Calculated properties

magnesium platinum germanide MgPtGe [#62]; GGA-PBEsol; magnetic moment: 0.00 μB/atom
sodium magnesium cadmium phosphide Na₂MgCdP₂ [#72]; r2SCAN+rVV10; density: 3.18 g/cm³; energy above competing phases: 15 meV/atom; cohesive energy: 2.67 eV/atom
NaAsS2 [C2/c]; HSE; theoretical band gap: 1.94 eV [expt.: NaAsS2 (P21/c): band gap = 2.23 eV]
Li₂SeO₄·H₂O [#4]; HSE; theoretical band gap: 6.44 eV
cesium mercury antimonide CsHgSb [#194]; r²SCAN; density: 6.19 g/cm³; energy above competing phases: -65 meV/atom; cohesive energy: 1.72 eV/atom; states at Fermi level: 0.03 per eV per atom
barium tantalum niobium oxide BaTaNbO₆ [#174]; GGA-PBEsol; density: 6.09 g/cm³
strontium tin selenide Sr₃SnSe₄ [#160]; r2SCAN+rVV10; hole mass in the heaviest direction: 0.17 mₑ; holes' distance to the next band at their edge: 2.27 eV; electrons' least distance to the next band, among the states near their edge: 0.11 eV; holes' least distance to the next band, among the states near their edge: 2.15 eV; greatest mass of either carrier in any direction: 0.35 mₑ
double perovskite Ba₂NaIO₆; r2SCAN+rVV10; formation energy: -2.08 eV/atom
Mo₂NaSbO₈ [#5]; HSE; theoretical least direct gap: 3.77 eV
niobium selenide Nb₃Se₄ [#176]; r²SCAN; formation energy: -1.03 eV/atom
sodium antimonide NaSb [#63]; HSE; theoretical band gap: 0.00 eV [expt.: NaSb (monoclinic, P21/c): band gap = 0.8 eV (approximate)]
MgB₂O₄ [#15], gap: HSE06, wavelength: 157, thickness: 500; r2SCAN with independent particles and HSE06's gap, at long wavelengths; long-wave refractive index by independent particles: 1.66; long-wave birefringence by independent particles: 0.025 [expt.: MgB2O4 (phase not stated): refractive index = 1.66 (at 589 nm, greatest principal value)]
palladium platinum telluride PdPtTe₂ [#160]; r2SCAN+rVV10; highest plasma frequency of any direction: 6.70 eV; mean plasma frequency within the layers: 6.70 eV
Zr6PdBi2 [P-62m]; r²SCAN; plasma energy in r2SCAN: 3.16 eV; resistivity at 300 K of a square wire 8 nm wide in r2SCAN: 26.9 μΩ cm; phonon-limited resistivity at 77 K by Ziman's formula in r2SCAN: 9.22 μΩ cm; rise of the phonon-limited resistivity with temperature at 300 K in r2SCAN: 0.35 % per K; Drude lifetime of the electrons at 300 K in r2SCAN: 9.4 fs; ratio of the highest to the lowest resistivity by direction: 6.54
sodium lithium copper oxide NaLiCu₂O₄ [#2]; r²SCAN; static dielectric constant: 13.0
thallium silver rhodium fluoride TlAg₂RhF₆ [#146]; r²SCAN; density: 7.09 g/cm³; energy above competing phases: -4 meV/atom; cohesive energy: 3.47 eV/atom